First-principles data

crystal & space group & case & functional & average volume per atom [A^3/atom] & lab value \\
\hline
Mg$_{3}$Hf$_{2}$TiZr$_{3}$Pd$_{3}$ & Cmm2, #35 & - & r2SCAN & 19 & - \\
Cd$_{5}$S$_{4}$Te & R3m, #160 & - & MACE-MPA-0 (machine-learned potential) & 28 & - \\
Ti$_{2}$AgNiAl$_{2}$ & P$\bar{6}$m2, #187 & - & LDA & 14 & - \\
Mg$_{2}$InNbO$_{6}$ & R3, #146 & - & r2SCAN-L & 11 & - \\
In2Ga3P2As3 & R3m & - & PET-OMAD-S (machine-learned potential) & 24 & - \\
Li$_{2}$CdSiSe$_{2}$Te$_{2}$ & C2, #5 & - & r2SCAN & 27 & - \\
TiNi$_{2}$Pt$_{2}$ & C2/m, #12 & - & EAM (force field) & 14 & - \\
Pb5SeTe4 & C2/m & - & revPBE0 & 34 & - \\
YZn$_{2}$Si$_{2}$ & C2/m, #12 & - & r2SCAN & 17 & - \\
WFe$_{3}$Si$_{2}$ & P4/mmm, #123 & - & HSE06 & 11 & - \\
MgIn2GeN4 & I-42m & - & LDA & 13 & - \\
VAl$_{2}$ & Cmmm, #65 & - & HSE12s & 14 & - \\
In$_{3}$NSb$_{2}$ & I$\bar{4}$m2, #119 & - & HSE06 & 27 & - \\
CoPd$_{3}$Si$_{8}$ & Pm$\bar{3}$m, #221 & - & MS-B86bl & 15 & - \\
Si$_{3}$C & P$\bar{3}$m1, #164 & - & LDA & 14 & - \\
HfPd$_{3}$Zn$_{2}$ & P4/mmm, #123 & - & MACE-MPA-0 (machine-learned potential) & 16 & - \\
LaYO2Te & I4mm & - & PBEsol & 20 & - \\
SnSiP$_{2}$ & I$\bar{4}$2d, #122 & - & r2SCAN & 22 & - \\
1T-TiSe$_{2}$ & P$\bar{3}$m1, #164 & - & r2SCAN+rVV10 & 22 & volume = 21.60 Å³/atom (diffraction) \\
Ca2SSe & R-3m & -1.5% uniaxial strain along [0001] & LDA & 23 & - \\
Al$_{5}$P$_{2}$As$_{2}$Bi & R3m, #160 & - & rVV10 & 24 & - \\
In$_{3}$Ga$_{2}$P$_{2}$Sb$_{3}$ & R3m, #160 & +1% uniaxial strain parallel to [0001] & SevenNet-l3i5 (machine-learned potential) & 30 & - \\
Sr$_{2}$Ni$_{2}$In$_{5}$Sn & C2, #5 & - & MACE-MPA-0 (machine-learned potential) & 25 & - \\
PdPt$_{7}$Ge$_{2}$ & Cm, #8 & - & r2SCAN & 16 & - \\